t-zirconium oxide, (001) plane strained biaxially by -1.5%, remaining dimensions unchanged | GGA-PBEsol (remark: without LO-TO splitting) | highest phonon wavenumber at q = 0 (without LO–TO splitting): 669 1/cm [experimental value: unstrained ZrO2 (tetragonal, P42/nmc): highest zone-centre phonon = 648 cm⁻¹ (powder, Raman spectroscopy)]
Fe9PtPd2 [Cmmm] | EAM (force field) (remark: without LO-TO splitting) | highest phonon wavenumber at q = 0 (without LO–TO splitting): 254 1/cm